rVV10 predicts that tungsten has a volume per atom of 16 Å³ per atom. In the lab, W (Im-3m) shows a volume of 15.85 Å³/atom (diffraction).
DFT (PBE) predicts that La3Mn8B6 (Fmmm) has a volume per atom of 13 Å³ per atom.
rev-vdW-DF2 gives Pd3AlPb2Br2 (Imm2) a volume per atom of 24 Å³ per atom.
DFT (PBEsol) gives ordered Zr₀.₅Ti₀.₅N (C2/m) ([001] axis strained uniaxially by -3%) a volume per atom of 10 Å³ per atom.
PET-MAD-S 1.6 (machine-learned potential) gives AlTlMg₂Br₈ (Cmmm) a volume per atom of 30 Å³ per atom.
DFT (PBEsol) gives cubic strontium titanate a volume per atom of 12 Å³ per atom. When it is measured, the volume is 11.85 Å³/atom (diffraction).
GFN1-xTB (tight binding) gives B2NAs (Amm2) (remark: doubtful: it relaxed to a cell whose proportions differ from the given one's by over 8%) a volume per atom of 13 Å³ per atom.
CHGNet 0.3.0 (machine-learned potential) gives HfTiO4 (Pmn21) (-3% uniaxial strain along [010]) a volume per atom of 18 Å³ per atom.
CHGNet 0.3.0 (machine-learned potential) gives ordered Hg₀.₅Zn₀.₅S₀.₅Se₀.₅ (R3m) ([0001] axis strained uniaxially by +2%) a volume per atom of 25 Å³ per atom.
GFN1-xTB (tight binding) gives Ga3BP4 (R3m) a volume per atom of 20 Å³ per atom.
MACE-MPA-0 (machine-learned potential) predicts that ordered W₀.₅Mo₀.₅N (P3m1) ([0001] axis strained uniaxially by +0.75%) has a volume per atom of 12 Å³ per atom.
DFT (PBE) predicts that HgZn2Te3 (P63mc) has a volume per atom of 32 Å³ per atom.
MACE-MPA-0 (machine-learned potential) predicts that Si3C2Ge (P3m1) (at 20 GPa) has a volume per atom of 12 Å³ per atom.
DFT (PBEsol) gives potassium telluride (Fm3̄m) (P = 4 GPa) a volume per atom of 37 Å³ per atom. When K2Te (Fm-3m) at ambient pressure is measured, the volume is 45.15 Å³/atom (diffraction).
PBE+D3(BJ) predicts that HfTe2 (P-3m1) (+2% biaxial strain in the (0001) plane) has a volume per atom of 30 Å³ per atom.
DFT (PBEsol) predicts that ordered Mg₀.₃₇₅Zn₀.₆₂₅O (P3m1) (P3m1-type order, 12% pairs of dissimilar atoms) has a volume per atom of 12 Å³ per atom.